Simulation summary

Formula	Symmetry	System	Method	Atomic volume [A^3/atom]	experiment
ordered ZnSe0.5Te0.5	P3m1	at p = 2 GPa	PBEsol	24.3	-
rocksalt MgS	-	-	r2SCAN	17.5	volume 17.61 Å³/atom (diffraction)